Calculated properties

AuSn2Sb in R-3m by DFT-PBEsol => volume 25.1 Å³ per atom
K3OI in Pm-3m by DFT-PBEsol => lowest optical phonon at the zone centre (negative if imaginary) 67.60 cm⁻¹
MoTe$_{3}$S$_{8}$ in R-3m by vdW-DF-cx (remark: doubtful: it includes the strain energy of another functional's geometry) => formation energy -0.23 eV per atom
Ba$_{2}$LuPO$_{6}$ in Fm-3m, +0.8% (001) biaxial strain by optPBE-vdW => calculated smallest direct gap 4.000 eV
MgTi$_{2}$O$_{4}$ in Fd-3m, uniaxial [001] strain of -1% by PET-MAD-S 1.6 (machine-learned potential) => lowest optical phonon at the zone centre (negative if imaginary) 143.0 cm⁻¹
NbTiMn$_{4}$ in F-43m, keeping the HfTiMn$_{4}$ lattice by DFT-r2SCAN (remark: doubtful) => density of states within about 0.2 eV of the Fermi level 0.498 states/eV per atom, spin polarisation near the Fermi level 51.37 %, largest spin moment on one atom 2.019 μB
cesium nitrite in C2 by DFT-HSE06 => formation energy -0.93 eV per atom; vs experiment: CsNO2 (cubic, Pm-3m): formation enthalpy -369.4 kJ/mol (298 K)
KRhS$_{2}$ in P-3m1 by OFR2 => formation energy -0.90 eV per atom
Y$_{3}$Ag in P4/mmm by DFT (LDA) => density of states within about 0.4 eV of the Fermi level 1.427 states/eV per atom
Li$_{2}$YLuS$_{4}$ in I-4m2 by LDA (VWN) => hole mass (harmonic mean over directions) 0.540 m_e
δ-Al3Ni2 in P-3m1 by TM => density of states within about 0.2 eV of the Fermi level 0.263 states/eV per atom
Fe$_{2}$Co$_{2}$PtNi in P4/mmm by HSEsol => density of states within about 0.2 eV of the Fermi level 0.286 states/eV per atom, spin polarisation near the Fermi level -25.50 %, largest spin moment on one atom 3.323 μB
Ir4BiSb3P4 in P1 by DFT-r2SCAN => highest zone-centre vibration of the computed cell 463.6 cm⁻¹, energy of mixing from IrSbP and IrBiP in the P21/c structure 6.509 meV/atom
Mg$_{2}$SnSiAs$_{4}$ in I-4 by DFT-PBEsol (remark: doubtful) => static dielectric constant 13.5
Ta5V in Cmmm by DFT-r2SCAN => density of states within about 0.2 eV of the Fermi level 1.379 states/eV per atom, Drude plasma energy (mean over directions) 7.135 eV, resistivity times mean free path, ρλ (mean over directions) 5.146 10⁻¹⁶ Ω m²
AlN in Fm-3m, at 20 GPa by DFT-PBEsol => volume 7.8 Å³ per atom; vs experiment: AlN (P63mc) at ambient pressure: volume 10.43 Å³/atom (diffraction)
CaAuAl$_{6}$ in P4/mmm by DFT-PBEsol => elastic constant C33 134.9 GPa, elastic constant C44 50.41 GPa, Poisson's ratio (Hill average) 0.272, longitudinal speed of sound in a polycrystal 5.609 km/s, transverse speed of sound in a polycrystal 3.140 km/s, elastic Debye temperature 386.1 K
Ca$_{3}$W$_{2}$O$_{9}$ in R-3m by SOGGA => calculated band gap 2.29 eV
ordered Rb$_{2}$Se$_{0.5}$Te$_{0.5}$ in R-3m, -3.6% (11-20) biaxial strain by DFT-PBEsol => calculated band gap 1.82 eV
CdInGaSe$_{2}$Te$_{2}$ in C2 by SOGGA11 => calculated band gap 1.76 eV
Au2InCuSb2 in R3m by PET-OMat-S (machine-learned potential) => formation energy -0.01 eV per atom
Lu2Pt2Ga in C2/m by vdW-DF2 => density of states within about 0.4 eV of the Fermi level 0.628 states/eV per atom
NbFeCoSi in F-43m by vdW-DF-cx => formation energy -0.42 eV per atom
thortveitite (Sc2Si2O7) in C2/m, -3% biaxial strain in the (100) plane by r2SCAN+D3(BJ)-ATM => calculated band gap 5.01 eV